Q: What does DFT-PBE give for AgCuCl2 (space group P3m1) (+2.4% biaxial strain in the (0001) plane)?
A: The electron effective mass m* is 0.21 mₑ.

Q: What does DFT-PBE give for ordered In₀.₆Al₀.₄Sb (space group I4̄m2, No. 119)?
A: The V/N is 33.8 A^3/atom.

Task: estimate the rev-vdW-DF2 result for BePbSTe (space group R3m) (-2.4% uniaxial strain along [11-20]).
Answer: Fermi velocity averaged over the Fermi surface 10.96 10⁵ m/s, energy difference ΔE with respect to the unstrained lattice 0.009 meV per atom and uniaxial normal stress (compression negative) -0.834 GPa

Task: estimate the rev-vdW-DF2 result for Ge2Ga2Te5 (space group R3m) (remark: doubtful: the result may have an error that comes from the set-up or the analysis).
Answer: longest Ge bond length in the first coordination shell 3.115 Å

Task: estimate the DFT-PBE result for ScAl₃O₆ (space group R3, No. 146).
Answer: calculated energy gap 5.18 eV

Q: What does DFT-PBEsol give for Re₄As₆S₃ (space group R3m, No. 160) (uniaxial strain ε = -1% along [112̄0])?
A: The average transverse strain is 0.250 %.

Task: estimate the MACE-MPA-0 (machine-learned potential) result for L10 AuAg (uniaxial strain ε = +1.5% along [100]).
Answer: energy difference ΔE with respect to the unstrained lattice 0.842 meV per atom and uniaxial normal stress (compression negative) 0.953 GPa

Q: What does DFT-PBEsol give for NbP (niobium phosphide) (space group I4₁md, No. 109) (uniaxial strain ε = -2% along [110]) (remark: without LO-TO splitting)?
A: The highest optical phonon frequency at Γ is 394 cm⁻¹.
In experiments on unstrained NbP (I41md), the highest zone-centre phonon is 391 cm⁻¹ (single crystal, Raman at room temperature).

Q: What does vdW-DF-C09 give for calcite-type aluminum orthoborate (space group R3̄c, No. 167) (biaxial ε_∥ = -3%, (0001) plane)?
A: The energy difference ΔE with respect to the unstrained lattice is 27.68 meV per atom and the half-trace of the in-plane stress tensor (compression negative) is -19.34 GPa.

Task: estimate the MS2 result for CeMg2Si2-type BaPd₂As₂ (remark: doubtful: it includes the strain energy of another functional's geometry).
Answer: formation energy from the elements -0.78 eV per atom

Q: What does DFT-r2SCAN give for Ta₃Ge (space group Pm3̄n, No. 223) (same cell size and shape as V₃Ge)?
A: The ⟨d_NN⟩ is 2.440 Å and the mean distance between the tantalum site and the 14 closest atoms is 2.754 Å.

Q: What does PBE0@PBE give for Cd₆SeSTe₄ (space group P3, No. 143) (uniaxial strain ε = +2.4% along [11̄00])?
A: The calculated lowest direct bandgap is 1.747 eV.

Task: estimate the PBE+U result for PbCo₃Mn₄O₁₂ (space group R3̄, No. 148).
Answer: maximum spin magnetic moment on a single atom 3.950 Bohr magnetons

Task: estimate the DFT-PBE result for InGa3N4 (space group P3m1).
Answer: V/N 12.9 A^3/atom

Q: What does rev-vdW-DF2 give for GeScGaTe₄ (space group R3m, No. 160) (same cell size and shape as GeScSbTe₄)?
A: The ⟨d_NN⟩ is 2.859 Å and the mean distance between the gallium site and the 6 closest atoms is 3.020 Å.

Q: What does DFT-PBEsol give for an atomically thin sheet of HfSSe?
A: The electron effective mass m* is 0.35 mₑ.